formula & symmetry & system & theory & remark & result & measured \\
\hline
Mg2NbIn & P4/mmm & - & AM05 & - & mean density of states in a window of roughly ±0.4 eV centred on EF 0.433 states/eV per atom & - \\
LiCNS & Pnma & neutral lithium vacancy (V_Li), 32-atom host supercell & HSE & - & calculated largest energy gap near the Fermi level 4.153 eV; calculated E_gap (HOMO-LUMO) 0.000 eV & - \\
Cr8N & P42/mnm & (100) surface, 16.5 Å film & OFR2 & doubtful: it includes the strain energy of another functional's geometry & specific surface energy 3.1 J m⁻² & - \\
ordered K0.5Rb0.5LiTe & P4mm & - & HSE & - & atomic volume 31 Å³ per atom & - \\
WSnS3Se & Pmm2 & - & HSE & - & mean density of states in a window of roughly ±0.4 eV centred on EF 0.268 states/eV per atom & - \\
Ti2Co7(001) surface & Fmmm & film thickness 5.8 Å & GGA-PBEsol & doubtful & work function φ 4.9 eV & - \\
Ti4Fe3Pd & P4/mmm & neutral titanium-on-iron antisite defect (Ti_Fe) (site 2 of 3), 32-atom host supercell & r²SCAN & doubtful & mean density of states in a window of roughly ±0.4 eV centred on EF 0.743 states/eV per atom; spin polarization ratio near the Fermi energy 3.83 %; cell spin magnetic moment 7.085 Bohr magnetons; maximum site-projected spin moment 1.925 Bohr magnetons & - \\
L21 HfCo2Ga & - & neutral hafnium-on-gallium antisite defect (Hf_Ga), 32-atom host supercell & OFR2 & - & mean density of states in a window of roughly ±0.4 eV centred on EF 0.387 states/eV per atom; spin polarization ratio near the Fermi energy 72.72 %; cell spin magnetic moment 9 Bohr magnetons; maximum site-projected spin moment 0.718 Bohr magnetons & - \\
Al2O3(100) surface & Cmc21 & film thickness 9.7 Å & r²SCAN & - & electron affinity 6.0 eV & Al2O3 (phase not stated): electron affinity 1.35 eV \\
Sc10Sb3Te3 & P-62m & - & AM05 & - & mean density of states in a window of roughly ±0.4 eV centred on EF 0.829 states/eV per atom & - \\
Mg3Ga(10-11) surface & R-3m & film thickness 10.4 Å & HSE & doubtful: the cells may differ in a second way, such as a distortion that only some of them made, so their differences needn't come from the stated change & mean density of states in a window of roughly ±0.2 eV centred on EF 0.258 states/eV per atom & - \\
double perovskite La2ZnIrO6 & - & - & HSE & - & cell length a 5.563 Å; unit cell dimension b 5.750 Å; lattice parameter c 9.596 Å; crystal density 8.345 g cm⁻³; nearest-neighbor distance averaged over all atoms 2.094 Å; conventional unit-cell parameter β 125.1 ° & a = 5.592, b = 5.691 Å (powder, 4 K, neutron Rietveld, on the paper's own axes) \\
LiHTe & Pmc21 & (110) surface, 7.4 Å film & HSE & - & E_vac − E_VBM 5.7 eV & - \\
Ag2ZnSnS2Te2 & Fmm2 & neutral silver-on-tellurium antisite defect (Ag_Te), 32-atom simulation cell, with respect to the elemental phases & r2SCAN+rVV10 & - & ΔEf 1.6 eV & - \\
Y2PdGa(110) surface & Fm-3m & film thickness 12.4 Å & r²SCAN & - & mean density of states in a window of roughly ±0.2 eV centred on EF 0.721 states/eV per atom & - \\
La2ScRh4Ge3 & C222 & arsenic at the germanium position (As_Ge) (5-fold site), 1/9 substitution & HSE & - & substitution energy E_sub -0.4 eV & - \\
LaY2Ni4Zn2 & C2/m & scandium at the yttrium position (Sc_Y), 1/8 substitution & r²SCAN & - & mean density of states in a window of roughly ±0.4 eV centred on EF 0.658 states/eV per atom & - \\
Ca5Ge3 & I4/mcm & neutral helium interstitial (He_i), supercell of 32 atoms, under germanium-rich conditions & OFR2 & doubtful: it includes the strain energy of another functional's geometry & ΔEf 0.5 eV & - \\
Zr4NbZn5 & P4/mmm & - & GGA-PBEsol & - & mean density of states in a window of roughly ±0.2 eV centred on EF 0.558 states/eV per atom & - \\
Pd5Cu2Sb & I4/mmm & - & SevenNet-0 (machine-learned potential) & doubtful: it relaxed to a cell whose proportions differ from the given one's by over 8% & elastic constant C44 69.84 GPa; Poisson's ratio νH in the Hill approximation 0.398; isotropic aggregate VP 4.415 km s⁻¹; transverse elastic wave velocity in the polycrystal 1.819 km s⁻¹; θD^el 248.1 K & - \\
KHS(110) surface & Pmc21 & film thickness 4.1 Å & GGA-PBEsol & - & specific surface energy 0.1 J m⁻² & - \\
Pt8In & I4/mmm & (100) surface, 12.6 Å film & HSE12s & - & work function φ 5.2 eV & - \\
FeCo4Ni7(001) surface & P-1 & film thickness 12.0 Å & r2SCAN+rVV10 & doubtful: it includes the strain energy of another functional's geometry & specific surface energy 2.6 J m⁻² & - \\
La2RhSn4(010) surface & Amm2 & film thickness 11.5 Å & HSE & doubtful: it includes the strain energy of another functional's geometry & specific surface energy 1.2 J m⁻² & - \\
Sc2NO & R-3m & neutral oxygen vacancy (V_O), 28-atom simulation cell, with respect to the elemental phases & GGA-PBEsol & - & ΔEf 6.3 eV & - \\
Ba2PtCuZn6(11-20) surface & R-3m & film thickness 9.9 Å & HSE & - & calculated band-gap energy 0.0 eV & - \\
AuCr4GaS8 & F-43m & cadmium at the gold position (Cd_Au), 1/4 substitution & r²SCAN & not the ground state & substitution energy E_sub -0.9 eV & - \\
Mn2CoIn & F-43m & Zn substituting for Co, 1 in 8 & r²SCAN & doubtful & substitution energy E_sub 0.1 eV & - \\
PtNb2S6 & C2/m & - & TM & - & mean density of states in a window of roughly ±0.2 eV centred on EF 0.145 states/eV per atom & - \\
Ba2AuO2Cl & R-3m & bromine at the chlorine position (Br_Cl), 1/7 substitution & DD-RSH-CAM & - & calculated largest energy gap near the Fermi level 5.136 eV; calculated E_gap (HOMO-LUMO) 5.136 eV & - \\
Cu2ZnSnS4 & I-42m & Hf substituting for Sn, 1 in 4 & r2SCAN-L & - & calculated largest energy gap near the Fermi level 0.495 eV; calculated E_gap (HOMO-LUMO) 0.495 eV & - \\
Cd2Zn2STe3 & Pm & neutral Te-on-Cd antisite (next to 1 S and 3 Te), 32-atom cell & GGA-PBEsol & - & calculated largest energy gap near the Fermi level 0.327 eV; calculated E_gap (HOMO-LUMO) 0.017 eV & - \\